Computed values

* Hf3ZrO8 (space group P-4m2), -3% biaxial strain in the (001) plane: r2SCAN volume per atom 10.5 Å³ per atom
* D022 VAl3 (space group I4/mmm): PBEsol volume per atom 14.4 Å³ per atom
* SrPdCuAsSb (space group P4/nmm): r2SCAN+SOC volume per atom 21.1 Å³ per atom
* GeI₃ (space group R3̄, no. 148): rev-vdW-DF2 volume per atom 41.8 Å³ per atom
* ordered Cd₀.₇₅Hg₀.₂₅S₀.₅Se₀.₅ (space group R3m, no. 160), under biaxial strain of -0.8% in the (112̄0) plane: HSE06 volume per atom 27.1 Å³ per atom
* SnCu₂SbBi₂ (space group Cm, no. 8): BEEF-vdW volume per atom 26.0 Å³ per atom
* intermetallic Sc₄ZrFe₅ (space group P4/mmm, no. 123), at a pressure of 4 GPa: r2SCAN (remark: doubtful: the run may have ended in a false, metastable or unconverged electronic or spin state) volume per atom 15.6 Å³ per atom
* TaIrSi (tantalum iridium silicide) (space group Pnma, no. 62): r2SCAN+SOC volume per atom 14.6 Å³ per atom [expt.: volume 14.64 Å³/atom (diffraction)]
* SrCoGaO₆ (strontium cobalt gallium oxide) (space group P3̄1m, no. 162): r2SCAN volume per atom 12.8 Å³ per atom
* cubic spinel CoFe₂O₄: PET-OMat-S (machine-learned potential) volume per atom 11.2 Å³ per atom
* W (space group Im-3m): PBEsol volume per atom 15.7 Å³ per atom [expt.: volume 15.85 Å³/atom (298 K, diffraction)]
* ordered Hg₀.₂Zn₀.₄Cd₀.₄S₀.₂Te₀.₈ (space group P1, no. 1), P1 ordering, 50% unlike pairs: HSE06 volume per atom 30.5 Å³ per atom
* ZrSnPt2Se8 (space group Pm): rev-vdW-DF2 volume per atom 23.7 Å³ per atom
* W4Te7S (space group Pm), -0.75% biaxial strain in the (001) plane: rVV10 volume per atom 25.9 Å³ per atom
* intermetallic Co₃Al₄ (space group I4/mmm, no. 139), under biaxial strain of -0.75% in the (001) plane: rVV10 volume per atom 12.7 Å³ per atom
* InSn3 (space group I-42d): r2SCAN volume per atom 27.4 Å³ per atom
* intermetallic V₄RhPt (space group F4̄3m, no. 216), under biaxial strain of +3.6% in the (001) plane: r2SCAN volume per atom 13.8 Å³ per atom
* CdZrF₆ (cadmium zirconium fluoride) (space group Cmme, no. 67): PBEsol volume per atom 12.5 Å³ per atom
* C18H12N2S2 (space group C2): r2SCAN+D3(BJ) volume per atom 10.7 Å³ per atom [expt.: volume 11.02 Å³/atom (100 K, diffraction)]
* intermetallic Ru₃Ir₂Ni₂ (space group R3̄m, no. 166): MACE-MPA-0 (machine-learned potential) volume per atom 13.4 Å³ per atom
* ordered Ga₀.₈Al₀.₂As₀.₆Sb₀.₄ (space group Imm2, no. 44), at a pressure of 1 GPa: HSE06 volume per atom 24.8 Å³ per atom
* intermetallic TiVPd₁₀ (space group C2/m, no. 12): r2SCAN volume per atom 14.8 Å³ per atom
* TaRu2 (space group P6422), at 2 GPa: PET-MAD-S 1.6 (machine-learned potential) volume per atom 15.2 Å³ per atom
* C₁₄H₁₀N₄Se₄ (space group P1̄, no. 2): r2SCAN+D3(BJ) volume per atom 11.0 Å³ per atom